Calculated properties

Compound; Symmetry; Functional; Remark; Result; experimental value
K₂Zn₂BiSb; P6̄m2; r²SCAN+rVV10; -; "energy above the ground-state hull 4 meV atom⁻¹; crystal binding energy relative to isolated atoms 2.19 eV/atom; theoretical density 4.75 g/cc; ΔH_f (incl. SOC) -0.419 eV/atom"; -
YbFe4P12; Im-3; r²SCAN; -; "unscreened intraband plasma energy 1.36 eV; energy of the lowest-lying plasmon 21.95 eV; solar absorptance of an opaque sample 58 %; luminous transmittance of a 10 nm thick film 27 %; average interband contribution to Im(ε) in the 800–2500 nm range 8.8"; -
nickel chromite (NiCr₂O₄); Ima2; r²SCAN+U; -; average volume per atom 10.3 Å³/atom; NiCr2O4 (I41/amd): volume = 10.07 Å³/atom (diffraction)
La₂Pd₄ZnSi₃; P4̄m2; r²SCAN; -; "unscreened intraband plasma energy 4.06 eV; smallest principal Drude plasma energy ħω_p 3.10 eV; energy of the lowest-lying plasmon 13.85 eV; quasi-static Q_LSPR (−ε_1/ε_2) at 633 nm 0.15; solar absorptance of an opaque sample 40 %; luminous transmittance of a 10 nm thick film 35 %"; -
HfZr₂S₆; C2/m; r²SCAN+rVV10; -; calculated energy band gap 1.19 eV; -
MgPd5As; P4/mmm; r²SCAN; -; "C_abs/V of a small sphere in water (400–700 nm) 16 μm²/μm³; C_abs/V of a small sphere in water (700–1350 nm) 4.0 μm²/μm³"; -
MgZrAs; P4/nmm; r²SCAN; -; Fermi-level density of states 0.47 per eV per atom; -
Sc₃Ir₂Cu; P4/mmm; r²SCAN; metallic, and in good metals electrons carry most of the heat; "electronic contribution to the thermal conductivity at room temperature (Wiedemann–Franz law) 58 W/(m K); B/G 2.08; longitudinal sound velocity v_L 4.90 km s⁻¹; shear-wave speed c_s 2.65 km s⁻¹; average speed of sound 2.96 km s⁻¹; θ_D 344 K; minimum lattice thermal conductivity 0.87 W/(m K)"; -
Pd₃Bi₂S₂; I2₁3; r²SCAN; -; "ε_2^inter(0.5 eV) 56; ε_2^inter(0.75 eV) 38; ε_2^inter(1 eV) 36; ε_2^inter(1.25 eV) 28; ε_2^inter(1.5 eV) 22; ε_2^inter(2 eV) 16"; -
Sc₂Fe₃Si₄; P2₁/c; r²SCAN; -; "minimum iron–silicon bond distance d_min 2.33 Å; minimum scandium–silicon bond distance d_min 2.65 Å"; -
Mg₂Ir₂Si; P4/mbm; r²SCAN; -; "unscreened intraband plasma energy 4.79 eV; smallest principal Drude plasma energy ħω_p 3.35 eV; energy of the lowest-lying plasmon 14.33 eV; solar absorptance of an opaque sample 48 %; luminous transmittance of a 10 nm thick film 32 %; spectral extent of optical hyperbolicity 0.86 eV"; -
K₂Li₂ThO₄; C2/m; HSE; -; calculated energy band gap 5.09 eV; -
Mg(VO)4(PO4)4; P1; r²SCAN+U; -; "energy above the ground-state hull 40 meV atom⁻¹; theoretical density 3.33 g/cc"; -
Mg5Pt6Zn; Immm; r²SCAN; -; "orbital-resolved DOS at E_F for Pt 5d (eV⁻¹ per Pt atom) 0.22; orbital-resolved DOS at E_F for Zn 3d (eV⁻¹ per Zn atom) 0.008"; -
TiNiRhIn; F4̄3m; r²SCAN; -; "electron occupation of the 5s subshell per indium atom 1.2; occupied In 5s band center relative to the Fermi level -6.97 eV; electron occupation of the 5p subshell per indium atom 2.6; occupied In 5p band center relative to the Fermi level -3.54 eV"; -
NaCeOsH6; F-43m; r²SCAN; -; "VBM offset between the two spin channels 1.57 eV; CBM offset between the two spin channels 0.49 eV"; -